Computed values

Mg7Ga (space group P-6m2) | r²SCAN | atomic volume: 21.3 Å3/atom
Zr3S4 (space group Cmmm) | r²SCAN | atomic volume: 19.7 Å3/atom
Ba2ZnN2 (space group I4/mmm) | r²SCAN | atomic volume: 22.5 Å3/atom [experimental value: volume 22.51 Å³/atom (diffraction)]
zircon-type scandium vanadate (space group I4_1/amd) | r²SCAN | atomic volume: 11.7 Å3/atom [experimental value: volume 11.79 Å³/atom (296 K, diffraction)]
In2GeS (space group I-42d) | r2SCAN+rVV10 | atomic volume: 27.4 Å3/atom
Mg2CdSe3 (space group Cc) | r2SCAN+rVV10 | atomic volume: 26.7 Å3/atom
TaNbO4 (space group C2/m) | HSE06 | atomic volume: 13.5 Å3/atom
YbPtP (space group P-6m2) | r²SCAN | atomic volume: 19.1 Å3/atom